zinc-blende ZnSe / PBEsol / Voigt-Reuss-Hill Poisson ratio ν<sub>VRH</sub>: 0.311 / polycrystalline longitudinal sound velocity: 4.406 km/s / transverse acoustic velocity v<sub>T</sub> in polycrystalline form: 2.309 km/s / elastic Debye temperature θ<sub>D</sub>: 273.1 K [experimental value: Poisson's ratio 0.29, longitudinal speed of sound 4.58 km/s, transverse speed of sound 2.46 km/s, Debye temperature 278.5 K (from elastic constants, ultrasonic elastic constants at low temperature)]
B2 CuPd (Pm-3m) / AM05 / Voigt-Reuss-Hill Poisson ratio ν<sub>VRH</sub>: 0.367
cubic perovskite BaNbO<sub>3</sub> / PBE / Voigt-Reuss-Hill Poisson ratio ν<sub>VRH</sub>: 0.277 / polycrystalline longitudinal sound velocity: 6.607 km/s / transverse acoustic velocity v<sub>T</sub> in polycrystalline form: 3.672 km/s / elastic Debye temperature θ<sub>D</sub>: 505.3 K
sulvanite-type copper niobium sulfide / r2SCAN / Voigt-Reuss-Hill Poisson ratio ν<sub>VRH</sub>: 0.243 / polycrystalline longitudinal sound velocity: 4.324 km/s / transverse acoustic velocity v<sub>T</sub> in polycrystalline form: 2.519 km/s / elastic Debye temperature θ<sub>D</sub>: 303.3 K
cubic ordered ZnSe<sub>0.25</sub>S<sub>0.75</sub> (P-43m) / PBEsol / Voigt-Reuss-Hill Poisson ratio ν<sub>VRH</sub>: 0.313 / polycrystalline longitudinal sound velocity: 5.154 km/s / transverse acoustic velocity v<sub>T</sub> in polycrystalline form: 2.689 km/s / elastic Debye temperature θ<sub>D</sub>: 330.3 K
vacancy-ordered double perovskite cesium hexabromostannate(IV) (Fm-3m) / PBE / Voigt-Reuss-Hill Poisson ratio ν<sub>VRH</sub>: 0.279 / polycrystalline longitudinal sound velocity: 1.998 km/s / transverse acoustic velocity v<sub>T</sub> in polycrystalline form: 1.106 km/s / elastic Debye temperature θ<sub>D</sub>: 108.8 K
cubic C<sub>3</sub>GeTa<sub>4</sub> (P-43m) / r2SCAN / Voigt-Reuss-Hill Poisson ratio ν<sub>VRH</sub>: 0.431 / polycrystalline longitudinal sound velocity: 4.498 km/s / transverse acoustic velocity v<sub>T</sub> in polycrystalline form: 1.564 km/s / elastic Debye temperature θ<sub>D</sub>: 209.5 K
rock-salt TiC (Fm-3m) / LDA / Voigt-Reuss-Hill Poisson ratio ν<sub>VRH</sub>: 0.215 / polycrystalline longitudinal sound velocity: 10.31 km/s / transverse acoustic velocity v<sub>T</sub> in polycrystalline form: 6.211 km/s / elastic Debye temperature θ<sub>D</sub>: 957.5 K [experimental value: Poisson's ratio 0.19, longitudinal speed of sound 10.03 km/s (298 K), transverse speed of sound 6.1 km/s (ceramic, 96% dense, pulse-echo ultrasonic), Debye temperature 916 K (single crystal)]
cubic silver monoiodide (Fm-3m) / PBE+D3 / Voigt-Reuss-Hill Poisson ratio ν<sub>VRH</sub>: 0.362 / polycrystalline longitudinal sound velocity: 2.816 km/s / transverse acoustic velocity v<sub>T</sub> in polycrystalline form: 1.311 km/s / elastic Debye temperature θ<sub>D</sub>: 145.0 K [experimental value: AgI (B3, F-43m): transverse speed of sound 0.86 km/s (polycrystal); AgI (phase not stated): longitudinal speed of sound 2.29 km/s (298 K); AgI (wurtzite, P63mc): Poisson's ratio 0.413 (298 K, Hill average of measured single-crystal constants, ultrasonic pulse); AgI (zinc-blende, F-43m): Debye temperature 130 K (approximate rounded value, literature scatter up to 20%)]
cubic Li<sub>3</sub>S<sub>4</sub>V (P-43m) / BLYP / Voigt-Reuss-Hill Poisson ratio ν<sub>VRH</sub>: 0.250 / polycrystalline longitudinal sound velocity: 3.634 km/s / transverse acoustic velocity v<sub>T</sub> in polycrystalline form: 2.098 km/s / elastic Debye temperature θ<sub>D</sub>: 226.5 K
zinc-blende carborundum / PBEsol / Voigt-Reuss-Hill Poisson ratio ν<sub>VRH</sub>: 0.169 / calculated Vickers hardness (empirical relation): 28.36 GPa / polycrystalline longitudinal sound velocity: 12.09 km/s / transverse acoustic velocity v<sub>T</sub> in polycrystalline form: 7.631 km/s / elastic Debye temperature θ<sub>D</sub>: 1148 K [experimental value: Poisson's ratio 0.17 (3C, 298 K, isotropic aggregate average from single-crystal elastic constants), Knoop hardness 2540 kgf/mm², or 24.91 GPa (beta, CVD, 500 g load), longitudinal speed of sound 11.2 km/s (cubic), Debye temperature 1200 K (3C); SiC (P63mc): transverse speed of sound 7.62 km/s (ceramic, pressureless sintered Regular Hexoloy, residual porosity, density 3.152 g/cm3, ultrasonic)]
pyrite-type TiO2 (Pa-3) / vdW-DF-C09 / Voigt-Reuss-Hill Poisson ratio ν<sub>VRH</sub>: 0.319 / polycrystalline longitudinal sound velocity: 9.467 km/s / transverse acoustic velocity v<sub>T</sub> in polycrystalline form: 4.878 km/s / elastic Debye temperature θ<sub>D</sub>: 767.4 K [experimental value: TiO2 (P42/mnm): Poisson's ratio 0.28 (296 K, purity 99.6%, sample density 4.01 g/cm3); TiO2 (rutile, P42/mnm): longitudinal speed of sound 9.2 km/s (single crystal, 298 K, Hill average from single-crystal constants, Brillouin scattering), transverse speed of sound 5.076 km/s (single crystal, 298 K, Hill average from single-crystal constants, Brillouin scattering); TiO2 (tetragonal): Debye temperature 760 K (single crystal)]
cubic nickel monosilicide (P2<sub>1</sub>3), at the lattice parameters of RuSi / PBE / Voigt-Reuss-Hill Poisson ratio ν<sub>VRH</sub>: 0.235 / polycrystalline longitudinal sound velocity: 3.663 km/s / transverse acoustic velocity v<sub>T</sub> in polycrystalline form: 2.156 km/s / elastic Debye temperature θ<sub>D</sub>: 300.4 K [experimental value: unstrained NiSi (Pnma): Debye temperature 497 K (single crystal, calorimetric, T^3 term of the low-temperature specific heat)]
cubic barium silicide / r2SCAN / Voigt-Reuss-Hill Poisson ratio ν<sub>VRH</sub>: 0.224 / polycrystalline longitudinal sound velocity: 5.087 km/s / transverse acoustic velocity v<sub>T</sub> in polycrystalline form: 3.034 km/s / elastic Debye temperature θ<sub>D</sub>: 339.9 K [experimental value: BaSi2 (Pnma): longitudinal speed of sound 4.1 km/s (measured sound velocity), Debye temperature 260 K]
cubic InP<sub>4</sub>Y<sub>3</sub> (Pm-3m) / LDA / Voigt-Reuss-Hill Poisson ratio ν<sub>VRH</sub>: 0.265 / polycrystalline longitudinal sound velocity: 5.744 km/s / transverse acoustic velocity v<sub>T</sub> in polycrystalline form: 3.247 km/s / elastic Debye temperature θ<sub>D</sub>: 387.4 K
PbSrZr2O6 (Fm-3m) / LDA / Voigt-Reuss-Hill Poisson ratio ν<sub>VRH</sub>: 0.282 / polycrystalline longitudinal sound velocity: 6.636 km/s / transverse acoustic velocity v<sub>T</sub> in polycrystalline form: 3.657 km/s / elastic Debye temperature θ<sub>D</sub>: 505.0 K
cubic CRu<sub>3</sub>Sc (Pm-3m) / PBE / Voigt-Reuss-Hill Poisson ratio ν<sub>VRH</sub>: 0.253 / polycrystalline longitudinal sound velocity: 6.947 km/s / transverse acoustic velocity v<sub>T</sub> in polycrystalline form: 3.997 km/s / elastic Debye temperature θ<sub>D</sub>: 554.7 K
cubic indium monophosphide (F-43m) / LDA / Voigt-Reuss-Hill Poisson ratio ν<sub>VRH</sub>: 0.293 / calculated Vickers hardness (empirical relation): 5.118 GPa / polycrystalline longitudinal sound velocity: 4.884 km/s / transverse acoustic velocity v<sub>T</sub> in polycrystalline form: 2.641 km/s / elastic Debye temperature θ<sub>D</sub>: 300.5 K [experimental value: Poisson's ratio 0.36, nanoindentation hardness 5.1 GPa, longitudinal speed of sound 5.16 km/s, transverse speed of sound 3.103 km/s (zincblende, 300 K, one of two shear modes), Debye temperature 422 K (300 K, calorimetric)]
cubic ordered Ba<sub>0.5</sub>Sr<sub>0.5</sub>TiO<sub>3</sub> (Fm-3m) / PBE / Voigt-Reuss-Hill Poisson ratio ν<sub>VRH</sub>: 0.233 / polycrystalline longitudinal sound velocity: 7.534 km/s / transverse acoustic velocity v<sub>T</sub> in polycrystalline form: 4.444 km/s / elastic Debye temperature θ<sub>D</sub>: 628.4 K
cubic Sr2Si (Fm-3m) / BLYP+D3(BJ) / Voigt-Reuss-Hill Poisson ratio ν<sub>VRH</sub>: 0.268 / polycrystalline longitudinal sound velocity: 4.108 km/s / transverse acoustic velocity v<sub>T</sub> in polycrystalline form: 2.312 km/s / elastic Debye temperature θ<sub>D</sub>: 233.0 K
BaAl2 (Fd-3m) / PBEsol+D3(BJ) / Voigt-Reuss-Hill Poisson ratio ν<sub>VRH</sub>: 0.207 / polycrystalline longitudinal sound velocity: 4.757 km/s / transverse acoustic velocity v<sub>T</sub> in polycrystalline form: 2.891 km/s / elastic Debye temperature θ<sub>D</sub>: 332.1 K
trigonal vanadium hemicarbide (P-3m1) / PBEsol / Voigt-Reuss-Hill Poisson ratio ν<sub>VRH</sub>: 0.325 / polycrystalline longitudinal sound velocity: 7.788 km/s / transverse acoustic velocity v<sub>T</sub> in polycrystalline form: 3.966 km/s / elastic Debye temperature θ<sub>D</sub>: 602.6 K [experimental value: VC0.5 (alloy, orthorhombic, Pbcn): Debye temperature 490 K (calorimetric)]
MgCu2-type SrAl2 (Fd-3m) / PBEsol / Voigt-Reuss-Hill Poisson ratio ν<sub>VRH</sub>: 0.193 / polycrystalline longitudinal sound velocity: 5.544 km/s / transverse acoustic velocity v<sub>T</sub> in polycrystalline form: 3.419 km/s / elastic Debye temperature θ<sub>D</sub>: 394.8 K
half-Heusler ScNiSb (F-43m) / r2SCAN / Voigt-Reuss-Hill Poisson ratio ν<sub>VRH</sub>: 0.231 / polycrystalline longitudinal sound velocity: 5.639 km/s / transverse acoustic velocity v<sub>T</sub> in polycrystalline form: 3.337 km/s / elastic Debye temperature θ<sub>D</sub>: 414.7 K